DFT results

DFT-PBE predicts that Sr2BiTaO6 (Pmm2) has an electron effective mass of 2.65 m_e.
MACE-MPA-0 (machine-learned potential) predicts that ordered Cs0.5Li0.5TaO3 (R3m) has a bulk modulus of 110 GPa.
DFT-PBE gives ordered CsSn0.5Ge0.5I3 (P4/m) an electron effective mass of 0.13 m_e.
PBE+U predicts that TlNi3F7 (Imma) has a volume of 13 Å³/atom.
DFT (LDA) gives ScGe2SbS5 (P3m1) a computed smallest direct gap of 0.794 eV.
DFT-PBEsol predicts that FeNiO2 (P4/mmm) has a magnetic moment of 1.4 μB/atom.
In experiments on unstrained KLiTe (P4/nmm), the volume is 30.12 Å³/atom (diffraction). DFT-PBE gives KLiTe (P4/nmm) (-1% biaxial strain in the (001) plane) a volume of 30 Å³/atom.
PET-OMat-S (machine-learned potential) gives AlZrN2 (P-3m1) an elastic constant C44 of 109.9 GPa, a Poisson's ratio (Hill average) of 0.231, a longitudinal speed of sound in a polycrystal of 8.555 km/s, a transverse speed of sound in a polycrystal of 5.057 km/s and an elastic Debye temperature of 757.5 K.